Computed values

formula & symmetry & system & functional & remark & result & experiment \\
\hline
ZrTaAlC & P-3m1 & - & PBEsol & - & V/N 15.5 Å³/atom & - \\
WSiAs & P4/nmm & - & PET-OMAD-S (machine-learned potential) & - & C44 102.1 GPa; νH 0.315; longitudinal wave velocity of the polycrystalline aggregate 5.150 km s⁻¹; shear sound speed (polycrystalline) 2.678 km s⁻¹; Debye temperature from elastic constants 360.7 K & - \\
Na6AsPO8 & P23 & external pressure of 7.5 GPa & HSE06@PBE & - & theoretical E_gap 5.77 eV & - \\
Fe2NiB3 & Cmcm & -3% biaxial strain parallel to (001) & MACE-MPA-0 (machine-learned potential) & - & strain-induced change in total energy 13.49 meV/atom; average in-plane stress (tensile positive) -9.751 GPa & - \\
HfPdSi & Pnma & - & PBE & doubtful: it includes the strain energy of another functional's geometry & formation energy per atom -0.93 eV per atom & - \\
CdSc2Se4 & - & sheet, on the lattice of MgSc2Se4 & r2SCAN & - & ionization energy 5.58 eV & - \\
CO2 & Ima2 & -1% biaxial strain parallel to (010) & PBEsol & - & V/N 9.2 Å³/atom & unstrained CO2 (Pa-3): volume 14.82 Å³/atom (150 K, diffraction) \\
hcp Ru & - & -1.5% biaxial strain parallel to (10-10) & GFN1-xTB (tight binding) & - & strain-induced change in total energy 9.439 meV/atom; average in-plane stress (tensile positive) -7.970 GPa & - \\
In3Al2BN6 & P31m & - & PET-MAD-S 1.6 (machine-learned potential) & - & V/N 12.0 Å³/atom & - \\
Sr2Pd5Cd5 & P-6m2 & - & PET-OMAD-S (machine-learned potential) & - & modulus of rigidity (Hill average) 34.22 GPa; E_Hill 90.04 GPa; C11 118.8 GPa; C12 53.84 GPa; C13 59.40 GPa; C33 157.0 GPa & - \\
ordered W0.5Mo0.5Ru3 & P-6m2 & +2% biaxial strain parallel to (0001) & PBEsol & - & mean density of states in a window of roughly ±0.2 eV centred on EF 1.027 states/eV per atom; strain-induced change in total energy 21.16 meV/atom; average in-plane stress (tensile positive) 11.48 GPa & - \\
ZrTiV2Si4 & Pmmm & - & PET-MAD-S 1.6 (machine-learned potential) & - & formation energy per atom -0.35 eV per atom & - \\